At the RPBE level, substitutional Cu on the Cd site in Mg₂CdPAs [P3m1] (1-in-6 replacement) shows a computed widest band gap in the vicinity of the Fermi level of 0.409 eV and a computed HOMO-LUMO energy gap ΔEHL of 0.000 eV.
According to DFT-PBEsol, substitutional Co on the Pt site in fluorite-type PtGa₂ (1-in-8 replacement) (remark: doubtful) has an electronic density of states near the Fermi level (within about 0.4 eV) of 0.452 states/eV per atom.
At the DFT (LDA) level, the (0 1 0) surface plane of GeSc₂SeTe₃ [Imm2] (5.7 Å thick) shows an E_surf of 0.4 J m-2.
According to HSE06@PBE, the (100) surface of MgCdF4 [Cmmm] (13.9 Å film) has a computed minimum direct energy gap of 5.189 eV.
According to DFT (LDA), ordered Hg₀.₅Zn₀.₅Te [R3m] has a lattice parameter a of 4.403 Å, a c lattice constant of 21.64 Å, a ρ of 7.147 g/cm3, a mean NN distance of 2.654 Å and a shortest interatomic distance d_min of 2.600 Å.
In experiments on Ce2O3 (P321), the volume is 15.80 Å³/atom (diffraction). At the SevenNet-l3i5 (machine-learned potential) level, Ce₂O₃ [P3̄m1] shows a cell volume per atom of 15 A^3/atom.
At the DFT-r2SCAN level, the neutral O interstitial in Al₂NP [R3̄m] (28-atom cell, chemical potentials of the pure elements) (remark: doubtful) shows a formation energy of -3.4 eV.
At the DFT-PBE level, the neutral Nb vacancy in NbTiS₄ [P6̄m2] (24-atom cell, chemical potentials of the pure elements) (remark: doubtful: it includes the strain energy of another functional's geometry) shows a formation energy of 5.6 eV.